At the r²SCAN level, a (010) slab of HfSiO4 in Cmmm, orthorhombic (6.6 Å film) shows a surface energy of 1.19 J/m2.

According to TPSS, SnSiO4 in Fmmm, orthorhombic (remark: doubtful: it includes the strain energy of another functional's geometry) has an energy of formation of -2.06 eV/atom.

At the PBE+D3(BJ) level, a sheet of WS2 in P63/mmc, hexagonal (1 layer) shows an electron affinity of 3.77 eV. As measured, WS2 (R3m) has an electron affinity of 3.62 eV (film, 1 layer, inverse photoemission with UPS).

At the PBEsol level, a N_{O} center in cubic antiperovskite K3AuO (1 in 7) shows a substitution energy of 5.19 eV.

At the PBEsol level, a Vac_{Sc}× center (site 3 of 3) in YSc3O6 in R3, rhombohedral (40-atom cell) shows a computed widest gap near the Fermi level of 3.769 eV and a computed gap between filled and empty levels of 0.287 eV.

According to LDA, a (010) slab of beta-NaFeO2-type MgSiN2 (16.2 Å film) has an electron affinity of 2.80 eV.

At the LDA level, a (010) slab of WP2 in Cmc21, orthorhombic (5.6 Å film) (remark: doubtful: it includes the strain energy of another functional's geometry) shows a surface energy of 1.78 J/m2.

At the LDA level, a (100) slab of Li4Mg in C2/m, monoclinic (20.5 Å film) shows a density of states within about 0.2 eV of the Fermi level of 0.508 states/eV per atom.